[r2SCAN] Al4Ga2Se3S3, 2D slab: computed Eg = 2.42 eV
[PBE+D3(BJ)] ordered SnS1.25Se0.75 [Cm, No. 8]: computed Eg = 0.73 eV [expt.: SnS1.25Se0.75 (alloy, P-3m1): optical gap = 1.71 eV (300 K, piezoreflectance)]
[LDA] GeSb2Te4 [R-3m, No. 166], (10-11) surface plane, 3.8 Å thick layer: computed Eg = 0.00 eV
[HSE06@PBE] orthorhombic CaCl2 [Pnnm, No. 58], (010) surface plane, 12.8 Å thick layer: computed Eg = 6.72 eV [expt.: bulk CaCl2 (Pnnm): band gap = 10.5 eV (single crystal, XPS and quantum yield)]
[HSE06@PBE] InGaAlAs3 [P6_3mc, No. 186], (10-10) surface plane, 3.5 Å thick layer: computed Eg = 2.30 eV
[PBE] ordered Si0.5Ge0.5 [P6_3mc, No. 186]: computed Eg = 0.53 eV [expt.: Si0.5Ge0.5 (alloy, amorphous): optical gap = 1.45 eV (film, hydrogenated a-Si,Ge:H, about 50 at.% Ge, glow discharge, Tauc plot)]
[PBEsol] 6H-ZnS [P6_3mc, No. 186]: computed Eg = 2.11 eV [expt.: band gap = 3.84 eV (6H)]
[GW (G₀W₀@PBEsol)] high quartz (SiO2): computed Eg = 8.71 eV [expt.: SiO2 (α-quartz, P3121): band gap = 8.9 eV]
[HSE06@PBE] ordered YTa0.5Nb0.5O4 [C2, No. 5]: computed Eg = 5.64 eV
[PBEsol] HfSi2N4 [P2_1/m, No. 11]: computed Eg = 2.21 eV
[LDA] ordered InSe0.5S0.5 [R3m, No. 160], 2D slab, layer count 4: computed Eg = 0.52 eV
[HSE06@PBE] Tl3AsSe3 [R3m]: computed Eg = 1.22 eV [expt.: band gap = 1.3 eV]
[GW (G₀W₀@PBE)] alpha-CsPbCl3: computed Eg = 3.31 eV
[HSE06@PBE] HfSSe [C2/m, No. 12], 2D slab, layer count 2: computed Eg = 1.31 eV
[r2SCAN] Cu2GeSe3 [Cc], (010) surface, 5.9 Å film: computed Eg = 0.00 eV [expt.: bulk Cu2GeSe3 (Cc): band gap = 0.81 eV (300 K, optical absorption edge)]
[PBE] In2AlAs2Sb [P3m1, No. 156], (11-20) surface plane, 6.5 Å thick layer: computed Eg = 0.41 eV